At the PBEsol level, As1 Ga3 In1 Sb3 (#25) shows an atomic volume of 28.5 Å³ per atom.
At the SevenNet-0+D3(BJ) (machine-learned potential) level, Bi4 Ni2 Pt2 Ti3 (#5) shows an atomic volume of 20.8 Å³ per atom.
According to PET-MAD-S 1.6 (machine-learned potential), Pt3 Sb2 (#72) has an atomic volume of 19.4 Å³ per atom.
When TaRh3 (Pm-3m) is measured, the volume is 14.38 Å³/atom (diffraction). At the r2SCAN+SOC level, TaRh3 (R-3m) shows an atomic volume of 14.4 Å³ per atom.
According to MACE-MPA-0 (machine-learned potential), Au1 Ge1 La2 (#123) has an atomic volume of 26.9 Å³ per atom.
At the PET-OMAD-S (machine-learned potential) level, Ag3 Cu3 La2 Sr1 (#189) (remark: doubtful: it relaxed to a cell whose proportions differ from the given one's by over 8%) shows an atomic volume of 22.0 Å³ per atom.
According to PBEsol, Co3 Cu1 O8 Pd4 (#166) has an atomic volume of 10.3 Å³ per atom.
At the PBEsol level, Ag5 Cu2 Fe1 Pd1 (#42) shows an atomic volume of 14.8 Å³ per atom.
According to r²SCAN, Pd1 Pt2 Sc3 Sn3 (#189) has an atomic volume of 19.5 Å³ per atom.
At the PBEsol level, Al4 B4 Cr1 Mn3 (#8) shows an atomic volume of 11.0 Å³ per atom.
At the PBEsol level, C1 Hf1 Sb1 Zr1 (#164) shows an atomic volume of 17.2 Å³ per atom.
According to HSE06, Br1 F6 Rb1 (#166) has an atomic volume of 17.3 Å³ per atom.
According to PBEsol, Cu3 Ga6 La2 (#189) has an atomic volume of 18.5 Å³ per atom.
According to PBEsol, Na4H4Cl5F3 (Cm) has an atomic volume of 17.3 Å³ per atom.
At the r2SCAN+D3(BJ)+SOC level, MgZr4Cu (P4/mmm) shows an atomic volume of 20.8 Å³ per atom.
At the r²SCAN level, TaNb (R-3m) shows an atomic volume of 18.5 Å³ per atom.
According to PBEsol, Al1 Ca1 Cu2 (#166) has an atomic volume of 18.8 Å³ per atom.
According to r2SCAN+rVV10, Al1 O6 Sb2 Sc1 (#160) has an atomic volume of 12.9 Å³ per atom.
At the MACE-MPA-0 (machine-learned potential) level, Ta6Ni7 (R-3m) shows an atomic volume of 13.9 Å³ per atom.
At the MACE-MPA-0 (machine-learned potential) level, Cl2 K1 (#12) shows an atomic volume of 35.2 Å³ per atom.
At the MACE-MPA-0 (machine-learned potential) level, Ge2 Ni1 Rh1 Si2 (#8) shows an atomic volume of 15.6 Å³ per atom.
Experimentally, SrIn2S4 (Fddd) has a volume of 25.66 Å³/atom (diffraction). According to HSE06, SrIn2S4 (I422) has an atomic volume of 26.4 Å³ per atom.
According to PET-OMat-S (machine-learned potential), Au3 Cu1 Zn7 (#8) has an atomic volume of 15.2 Å³ per atom.
According to r2SCAN+D4, Ba1 Sr1 Te2 (#160) has an atomic volume of 40.4 Å³ per atom.
At the r2SCAN+D3(BJ) level, Nb6 S1 Se3 (#38) shows an atomic volume of 18.8 Å³ per atom.
When TlSbTe2 (R-3m) is measured, the volume is 32.93 Å³/atom (diffraction). According to PBEsol, TlSbTe2 (C2/m) (remark: doubtful: it relaxed to a cell whose proportions differ from the given one's by over 8%) has an atomic volume of 32.4 Å³ per atom.
At the PBEsol level, Ag2 Cu2 Ir2 Ni1 (#8) shows an atomic volume of 13.5 Å³ per atom.
According to PET-OMat-S (machine-learned potential), Al3 Ga1 Ge2 Rh4 (#8) has an atomic volume of 15.8 Å³ per atom.
At the r²SCAN level, Ge3 Ni4 Si1 Zr3 (#44) shows an atomic volume of 14.8 Å³ per atom.
According to SOGGA, Pd4Pt4SiGe3 (I4mm) has an atomic volume of 15.2 Å³ per atom.
According to r²SCAN, Ca1 Ge2 Pd1 (#63) has an atomic volume of 19.1 Å³ per atom.
According to PBEsol, N2 Nb1 Ta1 (#187) has an atomic volume of 10.6 Å³ per atom.